DFT results

* monoclinic Ge1 O4 Si1 (space group P2, no. 3), ε_[001] = -0.5%, uniaxial: HSE06@PBE computed Eg (direct) 6.425 eV
* orthorhombic Sn1 Ta2 Zn1 (space group Pmmm, no. 47): GGA-PBE (remark: without LO-TO splitting) highest optical phonon frequency at Γ 193 1/cm
* hexagonal tungsten mononitride (space group P6₃/mmc, no. 194): SevenNet-0 (machine-learned potential) volume per atom 10.4 Å^3/atom [experimental value: WN (P-6m2): volume 10.23 Å³/atom (diffraction)]
* monoclinic Li2 Nb1 O6 Ta1 (space group C2, no. 5), +2% biaxial strain parallel to (100): WC computed E_gap 3.78 eV
* cubic Ga4 Mg1 O8 Zn1 (space group F4̄3m, no. 216): GGA-PBEsol harmonic average of the effective mass of holes over crystal directions 2.401 m_e
* MnCoNi6 (space group Pmm2), +4.5% uniaxial strain along [001], other dimensions held: GGA-PBE mean nearest-neighbour distance 2.479 Å, shortest Ni–neighbor distance in the first coordination shell 2.440 Å, d_max from Ni to its first coordination shell 2.682 Å
* monoclinic Fe1 Ru1 Te4 (space group P2/m, no. 10), ε_[010] = +2%, uniaxial: LDA a 5.156 Å, b-axis length 3.973 Å, c-axis lattice parameter 6.224 Å, volumetric mass density 8.691 g/cc, mean nearest-neighbour distance 2.529 Å, shortest Fe–neighbor distance in the first coordination shell 2.494 Å
* monoclinic Ge7 Si5 (space group Cm, no. 8): HSE06@PBE computed Eg (direct) 1.240 eV